Ba2ZrGeO6 [P4/mmm]
functional: evGW0@PBEsol
strong-absorption onset (α = 10 μm⁻¹): 6.215 eV
R at 589 nm: 11.38 %
refractive index at 589 nm: 2.018
imaginary refractive index (589 nm): 0.000
refractive index at 193 nm: 2.647
imaginary refractive index (193 nm): 0.249

sodium hexafluoroiridate(IV) [P-31m, no. 162], at 10 GPa
functional: r2SCAN meta-GGA
total magnetic moment per atom: 0.1 μB/atom

Pt2Co5Ni3 [P3m1, no. 156], at 5 GPa
functional: EAM (force field)
cell volume per atom: 11 Å3/atom

Ru5Ir [Cmmm, no. 65], on the lattice of Fe5Ir
functional: N12
mean density of states in a window of roughly ±0.2 eV centred on EF: 1.442 states/eV per atom

PtMoSe3Te [Pm, no. 6]
functional: DFT-LDA
calculated Eg: 0.0 eV

FrK2Au3Sb2 [R-3m, no. 166]
functional: r2SCAN meta-GGA
calculated density: 7.175 g/cm^3
average nearest-neighbor distance ⟨dNN⟩: 3.054 angstrom
length of lattice vector a: 6.448 angstrom
unit cell dimension c: 21.90 angstrom
mean bond length between the Au site and its 2 nearest neighbours: 2.668 angstrom

MgHg2S2Se [C2, no. 5]
functional: r2SCAN+rVV10
cell volume per atom: 24 Å3/atom

bcc silver, +1.2% uniaxial strain along [001]
functional: HSE06 hybrid DFT
calculated Eg: 0.0 eV
observed: unstrained Ag (phase not stated): band gap = 0 eV (a metal, no gap)

Zn3Al2S5Se [R3, no. 146], +3% biaxial strain in the (0001) plane
functional: TASK
median energy of optical transitions: 8.078 eV

FePd3 [I4/mmm]
functional: r2SCAN meta-GGA
remark: without LO-TO splitting
highest optical phonon frequency at Γ: 218 cm⁻¹

arsenic trifluoride [P6_3/mmc, no. 194]
functional: r2SCAN meta-GGA
cell volume per atom: 11 Å3/atom

monoclinic Cu2SiS3, +1.5% biaxial strain in the (001) plane
functional: HSE12
calculated Eg: 2.9 eV
observed: unstrained Cu2SiS3 (Cc): band gap = 2.56 eV (powder)

C12H7NO3 [P-1, no. 2], at 2 GPa
functional: rVV10
calculated Eg: 1.6 eV

CuGa2PS2 [I-4m2], +1.5% uniaxial strain along [001]
functional: HSE06 hybrid DFT
calculated Eg: 1.6 eV

In2O3 [Cmc21], +3% biaxial strain in the (001) plane, other dimensions held
functional: HSEsol
calculated Eg: 2.3 eV
observed: In2O3 (Ia-3): optical gap = 3.75 eV (undoped)

PuGe2 [C2/c], +1.5% uniaxial strain along [001]
functional: DFT (PBEsol)
remark: doubtful: the cells may differ in a second way, such as a distortion that only some of them made, so their differences needn't come from the stated change
average transverse strain: -0.593 %